- Ge2COS in Cc: MACE-MPA-0 (machine-learned potential) G_VRH 29.56 GPa, Young's modulus E in the Hill approximation 72.22 GPa
- TaNbP2 in C2: PET-OMAD-S (machine-learned potential) G_VRH 100.3 GPa, Young's modulus E in the Hill approximation 255.7 GPa, Poisson's ratio (Voigt–Reuss–Hill average) 0.275, vL (polycrystal) 5.992 km/s, transverse elastic wave velocity in the polycrystal 3.340 km/s, Debye characteristic temperature from elastic data 444.0 K
- wurtzite InSb: DFT (PBE) G_VRH 19.01 GPa, Young's modulus E in the Hill approximation 48.64 GPa, stiffness matrix element C11 64.18 GPa, stiffness matrix element C12 25.89 GPa, stiffness matrix element C13 18.85 GPa, stiffness matrix element C33 75.00 GPa; vs experiment: InSb (F-43m): shear modulus 22.1 GPa (isotropic average of measured elastic constants); InSb (zincblende, F-43m): Young's modulus 61.9 GPa (isotropic polycrystal average)
- TiSiO4 in Cmmm, on the lattice of SnSiO4: DFT (PBEsol) G_VRH 123.7 GPa, Young's modulus E in the Hill approximation 301.4 GPa, Poisson's ratio (Voigt–Reuss–Hill average) 0.218, vL (polycrystal) 9.391 km/s, transverse elastic wave velocity in the polycrystal 5.639 km/s
- Hf3Si3N8 in R3: PET-OMat-S (machine-learned potential) G_VRH 78.69 GPa, Young's modulus E in the Hill approximation 202.8 GPa, stiffness matrix element C11 231.7 GPa, stiffness matrix element C12 96.42 GPa, stiffness matrix element C13 111.8 GPa, stiffness matrix element C33 377.2 GPa
- In2TeSe in R3m: PET-OMat-S+D3(BJ) (machine-learned potential) G_VRH 12.75 GPa, Young's modulus E in the Hill approximation 32.96 GPa, stiffness matrix element C11 55.39 GPa, stiffness matrix element C12 19.99 GPa, stiffness matrix element C13 14.45 GPa, stiffness matrix element C33 36.25 GPa
- cubic BaZrO3 in Pm-3m: PET-MAD-S 1.6 (machine-learned potential) G_VRH 99.07 GPa, Young's modulus E in the Hill approximation 244.3 GPa, stiffness matrix element C11 312.6 GPa, stiffness matrix element C12 72.50 GPa, stiffness matrix element C44 87.12 GPa, Poisson's ratio (Voigt–Reuss–Hill average) 0.233; vs experiment: shear modulus 97.2 GPa (polycrystal, 96% dense, 298 K), Young's modulus 243 GPa, Poisson's ratio 0.237 (polycrystal, 96% dense, 298 K)
- CdZn3S4 in P3m1: DFT (PBE) G_VRH 22.83 GPa, Young's modulus E in the Hill approximation 60.62 GPa, stiffness matrix element C11 86.65 GPa, stiffness matrix element C12 44.02 GPa, stiffness matrix element C13 38.60 GPa
- SrPbF4 in R-3m: SevenNet-l3i5 (machine-learned potential) G_VRH 28.73 GPa, Young's modulus E in the Hill approximation 75.29 GPa, stiffness matrix element C11 102.5 GPa, stiffness matrix element C12 46.01 GPa, stiffness matrix element C13 48.94 GPa, stiffness matrix element C33 102.8 GPa
- Fe2CoPd in P4/mmm: EAM (force field) G_VRH 38.38 GPa, Young's modulus E in the Hill approximation 106.4 GPa, stiffness matrix element C11 223.8 GPa, stiffness matrix element C12 127.2 GPa, stiffness matrix element C13 158.8 GPa, stiffness matrix element C33 152.0 GPa
- Al2NP in P3m1: DFT (PBEsol) G_VRH 55.95 GPa, Young's modulus E in the Hill approximation 144.8 GPa, stiffness matrix element C11 187.0 GPa, stiffness matrix element C12 78.79 GPa, stiffness matrix element C13 69.64 GPa, stiffness matrix element C33 248.4 GPa
- PdAs2O6 in P-31m: PET-OMat-S (machine-learned potential) G_VRH 62.19 GPa, Young's modulus E in the Hill approximation 161.5 GPa, stiffness matrix element C11 299.5 GPa, stiffness matrix element C12 130.7 GPa, stiffness matrix element C13 66.03 GPa, stiffness matrix element C33 160.3 GPa
- NiAg3 in Pm-3m: SevenNet-0 (machine-learned potential) G_VRH 22.53 GPa, Young's modulus E in the Hill approximation 62.40 GPa, stiffness matrix element C11 109.5 GPa, stiffness matrix element C12 80.61 GPa, stiffness matrix element C44 30.33 GPa, Poisson's ratio (Voigt–Reuss–Hill average) 0.385
- TiN: MACE-MPA-0 (machine-learned potential) G_VRH 163.9 GPa, Young's modulus E in the Hill approximation 401.4 GPa, stiffness matrix element C11 542.7 GPa, stiffness matrix element C12 92.23 GPa, stiffness matrix element C44 132.3 GPa; vs experiment: shear modulus 192 GPa (cubic), Young's modulus 450 GPa (298 K), C11 625 GPa (cubic), C12 165 GPa (cubic), C44 163 GPa (cubic)
- MgCd2PAs in P3m1: PET-MAD-S 1.6 (machine-learned potential) G_VRH 17.09 GPa, Young's modulus E in the Hill approximation 46.93 GPa, stiffness matrix element C11 97.30 GPa, stiffness matrix element C12 60.33 GPa, stiffness matrix element C13 34.88 GPa, stiffness matrix element C33 101.6 GPa
- GaAlSb2 in P-4m2: DFT (PBE) G_VRH 29.00 GPa, Young's modulus E in the Hill approximation 72.18 GPa, stiffness matrix element C11 90.77 GPa, stiffness matrix element C12 17.33 GPa, stiffness matrix element C13 33.32 GPa
- RbScPBr in R3m: MACE-MPA-0 (machine-learned potential) G_VRH 16.37 GPa, Young's modulus E in the Hill approximation 42.87 GPa, stiffness matrix element C11 58.73 GPa, stiffness matrix element C12 27.21 GPa, stiffness matrix element C13 25.57 GPa, stiffness matrix element C33 62.92 GPa
- HfVO4 in R-3m: PET-OMat-S (machine-learned potential) G_VRH 111.2 GPa, Young's modulus E in the Hill approximation 290.4 GPa, stiffness matrix element C11 397.6 GPa, stiffness matrix element C12 157.1 GPa, stiffness matrix element C13 203.3 GPa, stiffness matrix element C33 330.3 GPa
- MgCa2TeO6 in Fm-3m: DFT (r2SCAN) G_VRH 92.46 GPa, Young's modulus E in the Hill approximation 228.1 GPa, stiffness matrix element C11 274.6 GPa, stiffness matrix element C12 76.57 GPa, stiffness matrix element C44 88.33 GPa
- NaSnP in P63mc: DFT (r2SCAN) G_VRH 21.91 GPa, Young's modulus E in the Hill approximation 54.23 GPa, stiffness matrix element C11 88.00 GPa, stiffness matrix element C12 20.05 GPa, stiffness matrix element C13 15.80 GPa
- Ru3Zr2N5 in R-3m: PET-OMat-S (machine-learned potential) G_VRH 148.5 GPa, Young's modulus E in the Hill approximation 379.8 GPa, stiffness matrix element C11 526.4 GPa, stiffness matrix element C12 196.8 GPa, stiffness matrix element C13 190.6 GPa, stiffness matrix element C33 391.0 GPa
- SnGe in P3m1: PET-OMAD-S (machine-learned potential) G_VRH 22.89 GPa, Young's modulus E in the Hill approximation 59.36 GPa, stiffness matrix element C11 79.91 GPa, stiffness matrix element C12 33.99 GPa, stiffness matrix element C13 29.44 GPa, stiffness matrix element C33 93.45 GPa
- Ta2Cl in C2/m: PET-MAD-S 1.6 (machine-learned potential) G_VRH 51.19 GPa, Young's modulus E in the Hill approximation 135.5 GPa, Poisson's ratio (Voigt–Reuss–Hill average) 0.323, vL (polycrystal) 3.918 km/s, transverse elastic wave velocity in the polycrystal 2.002 km/s, Debye characteristic temperature from elastic data 258.6 K
- Zn2STe in P3m1: DFT (PBEsol) G_VRH 26.88 GPa, Young's modulus E in the Hill approximation 70.15 GPa, stiffness matrix element C11 97.00 GPa, stiffness matrix element C12 42.88 GPa, stiffness matrix element C13 34.80 GPa
- In3Ga2Sb3As2 in Imm2: PET-OMat-S (machine-learned potential) G_VRH 23.41 GPa, Young's modulus E in the Hill approximation 59.54 GPa
- cubic SrSnO3 in Pm-3m: PET-OMat-S (machine-learned potential) G_VRH 86.63 GPa, Young's modulus E in the Hill approximation 216.0 GPa, stiffness matrix element C11 274.2 GPa, stiffness matrix element C12 76.18 GPa, stiffness matrix element C44 79.24 GPa, Poisson's ratio (Voigt–Reuss–Hill average) 0.247
- rock-salt CsBr in Fm-3m: DFT (PBEsol) G_VRH 5.69 GPa, Young's modulus E in the Hill approximation 14.83 GPa, energy relative to the CsCl-type phase -5.49 meV atom⁻¹, Poisson's ratio (Voigt–Reuss–Hill average) 0.304, vL (polycrystal) 2.308 km/s; vs experiment: CsBr (CsCl structure, Pm-3m): longitudinal speed of sound 2.464 km/s (polycrystal, derived from elastic constants and density, VRH average); CsBr (Pm-3m): Poisson's ratio 0.263 (298 K, adiabatic, Hill average of single-crystal elastic constants, ultrasonic); CsBr (cubic, Pm-3m): shear modulus 8.8 GPa (polycrystal, 293 K), Young's modulus 23 GPa (polycrystal, 293 K)
- MgCdS2 in R3m: SevenNet-0+D3(BJ) (machine-learned potential) G_VRH 17.76 GPa, Young's modulus E in the Hill approximation 48.39 GPa, stiffness matrix element C11 87.77 GPa, stiffness matrix element C12 45.73 GPa, stiffness matrix element C13 41.09 GPa, stiffness matrix element C33 96.36 GPa
- SnCSi6 in R3m: GFN1-xTB (tight binding) G_VRH 30.75 GPa, Young's modulus E in the Hill approximation 83.45 GPa, stiffness matrix element C11 141.1 GPa, stiffness matrix element C12 66.96 GPa, stiffness matrix element C13 75.84 GPa, stiffness matrix element C33 158.9 GPa
- zinc-blende CdTe in F-43m: MACE-MPA-0 (machine-learned potential) G_VRH 11.81 GPa, Young's modulus E in the Hill approximation 31.65 GPa, stiffness matrix element C11 41.64 GPa, stiffness matrix element C12 28.63 GPa, stiffness matrix element C44 17.59 GPa, Poisson's ratio (Voigt–Reuss–Hill average) 0.340; vs experiment: shear modulus 14.2 GPa, Young's modulus 36.52 GPa (cubic), C11 53.51 GPa (zincblende, 298 K), C12 36.8 GPa (298 K), C44 20.61 GPa (zinc blende, 77 K), Poisson's ratio 0.4
- In4P3Sb in Amm2: SevenNet-l3i5 (machine-learned potential) G_VRH 25.16 GPa, Young's modulus E in the Hill approximation 63.74 GPa, Poisson's ratio (Voigt–Reuss–Hill average) 0.267, Vickers hardness HV from an empirical formula 3.799 GPa, vL (polycrystal) 4.045 km/s, transverse elastic wave velocity in the polycrystal 2.281 km/s
- 1T-VCl2 in P-3m1: DFT (LDA) (remark: not the ground state) G_VRH 19.61 GPa, Young's modulus E in the Hill approximation 49.95 GPa, stiffness matrix element C11 98.52 GPa, stiffness matrix element C12 29.61 GPa, stiffness matrix element C13 18.90 GPa, stiffness matrix element C33 38.10 GPa